Ga5P3Te3 (Pmm2, #25); HSE06; calculated direct band gap 0.50 eV
copper barium tin sulfide (BaCu2SnS4) (P3121, #152); r2SCANh; calculated direct band gap 1.55 eV; calculated energy gap including spin-orbit interaction 1.52 eV; mass per unit volume 4.58 g/cc; formation energy with respect to competing phases -36 meV per atom; vs expt.: band gap = 1.88 eV (UV-vis diffuse reflectance); BaCu2SnS4 (trigonal, P31): density = 4.532 g/cm³ (directly measured density)
low-pressure magnesium boron nitride; r2SCAN0; calculated direct band gap 3.56 eV; mass per unit volume 2.44 g/cc; formation energy with respect to competing phases 25 meV per atom; vs expt.: density = 2.39 g/cm³ (hexagonal, Mg3BN3(I), low-pressure phase)
K3SbS3 (P213); HSE06; calculated direct band gap 3.65 eV; calculated energy gap including spin-orbit interaction 3.51 eV
Mg3ZnTe4 (P-43m, #215); HSE06; calculated direct band gap 2.82 eV; calculated energy gap including spin-orbit interaction 2.53 eV
Ca3BN3 (P4/mmm, #123); HSE06; calculated direct band gap 1.36 eV
Ba4Ag4Si2Te9 (Pbam); HSE06; calculated direct band gap 1.39 eV; calculated energy gap including spin-orbit interaction 0.95 eV
Cu2InAlTe4 (I-4, #82); HSE06; calculated direct band gap 1.55 eV; calculated energy gap including spin-orbit interaction 1.31 eV
Ba3P6O6N8 (P-3, #147); HSE06; calculated direct band gap 6.19 eV
MgZnSi2P4 (I-4, #82); HSE06; calculated direct band gap 1.99 eV
MgHgSe2 (P-4m2, #115); r2SCAN+rVV10; calculated direct band gap 1.03 eV
ZrVO4 (P2/c); HSE06; calculated direct band gap 3.00 eV; mass per unit volume 5.55 g/cc; formation energy with respect to competing phases 15 meV per atom
sodium lanthanum titanate (NaLaTi2O6) (Pmn21, #31); HSE06; calculated direct band gap 3.78 eV; calculated energy gap including spin-orbit interaction 3.72 eV; mass per unit volume 5.13 g/cc; formation energy with respect to competing phases 25 meV per atom
calcite-type ferric borate; HSE06; calculated direct band gap 3.69 eV
HfP4O12 (Pbcn, #60); HSE06; calculated direct band gap 7.18 eV
TiW2O8 (P-3m1, #164); HSE06; calculated direct band gap 3.99 eV
PbW2O8 (P2/c); HSE06; calculated direct band gap 3.10 eV; calculated energy gap including spin-orbit interaction 3.01 eV; mass per unit volume 8.16 g/cc; formation energy with respect to competing phases 125 meV per atom
MnWO4 (P2/c); r2SCAN+U+rVV10; calculated direct band gap 2.59 eV; calculated energy gap including spin-orbit interaction 2.47 eV
Cu2ZnGeTe2S2 (P1); HSE06; calculated direct band gap 1.20 eV; calculated energy gap including spin-orbit interaction 1.07 eV
SnNbO4 (C2/c, #15); HSE06; calculated direct band gap 2.71 eV; calculated energy gap including spin-orbit interaction 2.41 eV
Ra3Bi2O8 (R-3m, #166); HSE06; calculated direct band gap 2.74 eV
In7Te10 (R32, #155); HSE06; calculated direct band gap 1.73 eV; calculated energy gap including spin-orbit interaction 1.56 eV
Li2SrP2 (I4/mmm, #139); HSE06; calculated direct band gap 1.38 eV; calculated energy gap including spin-orbit interaction 0.61 eV
Ga2SiS (I-42d); r2SCAN+rVV10; calculated direct band gap 1.88 eV